compound & symmetry & case & functional & result & experiment \\
\hline
PbS2 & Pnnm & - & vdW-DF-C09 & cell volume per atom 27.6 Å³/atom & - \\
zinc-blende HgTe & - & uniaxial strain ε = -1.5% along [110] & TM & cell volume per atom 34.7 Å³/atom & unstrained HgTe (F-43m): volume 33.50 Å³/atom (diffraction) \\
AlP & P4_2/mnm & +1.5% (100) biaxial strain & rSCAN & cell volume per atom 21.7 Å³/atom & - \\
Pd3FeZn2 & P4/mmm & on the lattice of Pd3FeCu2 & DFT (r2SCAN) & magnetic moment 0.60 μB per atom & - \\
NiPdSi & P4/nmm & - & hybrid DFT (HSE06) & compression modulus 203 GPa & - \\
Ge3Pb2 & R-3m & with the lattice vectors of Sn2Ge3 & HISS & calculated band gap 0.00 eV & - \\
Sr2Au4ZnAgAl4 & C2/m & - & AM05 & average DOS within approximately ±0.4 eV of the Fermi level 0.338 states/eV per atom & - \\
CPTi2 & P6_3/mmc & - & DFT (PBEsol) & lowest optical phonon frequency at Γ (imaginary shown as negative) 154.6 cm-1; phonon-limited basal-plane resistivity at room temperature 41.19 uOhm cm; e-ph resistivity at room temperature (I ∥ c) 28.02 uOhm cm; λe-ph 0.684; mean free path of electrons at room temperature 3.335 nm & - \\